Computed values

K2PtF4Cl2 (space group I4/mmm) by HSE06 hybrid DFT → calculated min. direct gap 3.449 eV
AgI (silver iodide) (space group Cmme, #67) by DFT-LDA → calculated min. direct gap 2.114 eV [expt.: AgI (P63mc): band gap 2.8 eV]
CdHg4Zn3Te8 (cadmium mercury zinc telluride) (space group R3m, #160) by HISS+SOC → calculated min. direct gap 0.599 eV
Pt2SSe5Zr (space group P3m1, #156), +1.5% uniaxial strain along [0001] by HISS+SOC (remark: doubtful) → calculated min. direct gap 1.283 eV
SnSi2 (tin silicide) (space group I4_1/amd, #141), -2.25% biaxial strain in the (001) plane, other dimensions held by r2SCANh (remark: doubtful) → calculated min. direct gap 0.717 eV
NaAgAl2S4 (sodium silver aluminum sulfide) (space group I-4, #82) by HSE06 hybrid DFT → calculated min. direct gap 3.821 eV
Cd3PbS2Se2 (space group C2, #5), +1.5% shear strain between [001] and [010] by PBEsol+D3(BJ) → calculated min. direct gap 1.830 eV
LuScIn2N4 (lutetium scandium indium nitride) (space group P2/m, #10) by DSH → calculated min. direct gap 3.200 eV
AlBN2 (space group Pmc2_1, #26), +1% biaxial strain in the (001) plane by mTASK → calculated min. direct gap 6.010 eV
AsB2Sb (space group R3m, #160) by r2SCANh → calculated min. direct gap 2.095 eV
H6Rb2Si (space group Fm-3m, #225) by r2SCAN+D3(BJ) → calculated min. direct gap 2.974 eV
As2BGa (space group R3m, #160), -0.5% biaxial strain in the (10-10) plane by HSE06 hybrid DFT → calculated min. direct gap 1.083 eV
AlCCl4CuO (space group P-1, #2), -1% uniaxial strain along [100] by ωB97X (remark: doubtful: the cell may not be fully relaxed) → calculated min. direct gap 10.83 eV
YInO2S (space group P4mm) by LAK → calculated min. direct gap 2.818 eV
Al2BiO8Sb (space group Cmmm, #65) by M11-L → calculated min. direct gap 0.660 eV
Au2CdGeS3Se (space group Cm, #8) by LC-ωPBE → calculated min. direct gap 6.012 eV
Sc3InN4 (scandium indium nitride) (space group P4/mmm, #123), +1.5% uniaxial strain along [001], other dimensions held by HSE06 hybrid DFT → calculated min. direct gap 1.410 eV
MgHgS2 (magnesium mercury sulfide) (space group R-3m, #166), at 2 GPa by GW (G0W0 from r2SCAN) → calculated min. direct gap 3.509 eV
AlSb (space group F-43m), +1.6% biaxial strain in the (110) plane by N12-SX → calculated min. direct gap 2.071 eV [expt.: unstrained AlSb (F-43m): smallest direct gap 2.3 eV (300 K)]
PtS (platinum sulfide) (space group P4_2/mmc, #131), -2.4% biaxial strain in the (110) plane by M08-HX → calculated min. direct gap 4.778 eV [expt.: unstrained PtS (P42/mmc): optical gap 1.4 eV (at an unstated temperature, by diffuse reflectance)]
GaTaO4 (gallium tantalum oxide) (space group Pnc2, #30) by EV93 → calculated min. direct gap 3.939 eV
beta-Ga2O3 (space group C2/m), -1.2% biaxial strain in the (100) plane by HSE06 hybrid DFT → calculated min. direct gap 4.277 eV [expt.: unstrained Ga2O3 (β, C2/m): smallest direct gap 4.9 eV (ARPES)]
Mg2CdS2Se (space group Cmc21) by r2SCAN meta-GGA → calculated min. direct gap 2.949 eV
BaCa2O3 (space group Immm) by DD-r2SCANH → calculated min. direct gap 5.207 eV